Computed values

When the Nb-Rh compound Nb3Rh (space group No. 123) is calculated with PET-OMAD-S (machine-learned potential), the volume is 16.5 Å³/atom. In the lab, Nb3Rh (Pm-3n) shows a volume of 16.73 Å³/atom (diffraction).

When the Ti-Pt compound Ti2Pt (space group No. 139) is calculated with GGA-PBEsol, the Debye temperature from elastic wave velocities is 369.8 K.

We ran optB88-vdW on the Co-Ga compound Co5Ga (space group No. 65) and found that its electronic density of states near the Fermi level (within about 0.2 eV) is 1.354 states/eV per atom, its spin polarization ratio near the Fermi energy is -63.07 % and its maximum atom-resolved spin moment is 1.351 Bohr magnetons.

When Ca2MgNBi (space group P4/mmm) is calculated with MS2, the volume is 21.3 Å³/atom.

When Bi2VSbO8 (space group No. 82) is calculated with PET-OMat-S+D3(BJ) (machine-learned potential), the G_VRH is 25.29 GPa, the E_Hill is 71.23 GPa, the maximum zone-centre phonon frequency ω_max of the modelled cell is 764.5 cm⁻¹, the polycrystalline Poisson's ratio ν (Hill average) is 0.408, the polycrystalline longitudinal sound velocity is 4.682 km/s and the transverse acoustic velocity v_T in polycrystalline form is 1.843 km/s.

When Ga5Al2P3Sb4 (space group No. 160) (under an applied pressure of 1.5 GPa) is calculated with PBE0, the theoretical direct gap E_g,dir is 0.814 eV.

We ran HSE on ordered Sn0.5Ge0.25Si0.25 (space group No. 156) ((11-20) plane strained biaxially by -0.75%) and found that its theoretical E_gap is 0.00 eV.

When the Ti-Nb-Mo compound TiNbMo2 (space group No. 225) is calculated with DFT-LDA, the electronic density of states near the Fermi level (within about 0.2 eV) is 1.042 states/eV per atom and the mean Fermi speed is 5.274 10⁵ m/s.

We ran GGA-PBEsol on Bi3SbSi2O10 (space group P1) (remark: doubtful: the cell and its end members may not have kept one structure) and found that its ΔH_mix relative to Bi2SiO5 (Cmc21) and Sb2SiO5 (Cmc21) is 1.551 meV per atom.

We ran OFR2 on titanium platinum phosphide (TiPt5P) (space group No. 123) and found that its volume is 15.1 Å³/atom.

We ran r²SCAN on Ag2ZnSnS2Te2 (space group No. 42) (remark: without LO-TO splitting) and found that its highest optical phonon frequency at Γ is 288 cm⁻¹.

When AlPS3Se (space group No. 1) is calculated with r²SCAN, the enthalpy of formation is -0.65 eV per atom.

When Rb2NbCl3F (space group No. 71) is calculated with r²SCAN (remark: doubtful: two programs disagree under PBEsol), the volume is 25.4 Å³/atom.

When hafnium sulfide (HfS) (space group No. 109) is calculated with r²SCAN+rVV10, the volume is 17.0 Å³/atom.

We ran GGA-PBEsol on IrGa2 (space group Fm-3m) and found that its enthalpy of formation is -0.36 eV per atom.

When copper tantalum nitride (CuTaN2) (space group No. 123) is calculated with GGA-PBEsol, the enthalpy of formation is -0.39 eV per atom.

When SbGa3N2As2 (space group No. 156) is calculated with r²SCAN (remark: without LO-TO splitting), the highest optical phonon frequency at Γ is 670 cm⁻¹.

When BSi2As (space group No. 122) ((001) plane strained biaxially by +0.75%) is calculated with GGA-PBEsol (remark: without LO-TO splitting), the highest optical phonon frequency at Γ is 734 cm⁻¹.

When copper magnesium tin sulfide (Cu2MgSnS4) (space group No. 121) is calculated with PET-MAD-S 1.6 (machine-learned potential) (remark: doubtful), the Tr(κ_L)/3 at 300 K is 4.589 W/m-K, the phonon thermal conductivity perpendicular to the c-axis at 300 K is 4.535 W/m-K, the c-axis component of the lattice thermal conductivity tensor at 300 K is 4.697 W/m-K and the average κ_L at 300 K (isotopically pure) is 4.627 W/m-K.

We ran HSE on ordered In0.25Ga0.75P0.75As0.25 (space group No. 38) (remark: without LO-TO splitting) and found that its highest optical phonon frequency at Γ is 365 cm⁻¹.

We ran GGA-PBEsol on ordered Mg0.8Zn0.2Se (space group No. 160) (remark: without LO-TO splitting) and found that its highest optical phonon frequency at Γ is 328 cm⁻¹.

We ran GGA-PBEsol on gold antimonide (AuSb2) (space group No. 58) (lattice fixed to that of PdSb2) and found that its electronic density of states near the Fermi level (within about 0.2 eV) is 0.451 states/eV per atom.

When BaB2GeO6 (space group No. 148) is calculated with PET-OMat-S (machine-learned potential), the compression modulus is 110 GPa.

We ran r²SCAN on the Sc-Cd-Ni compound ScCdNi4 (space group No. 216) (lattice fixed to that of ScMnNi4) and found that its lowest optical phonon frequency at Γ (imaginary shown as negative) is 138.7 cm⁻¹.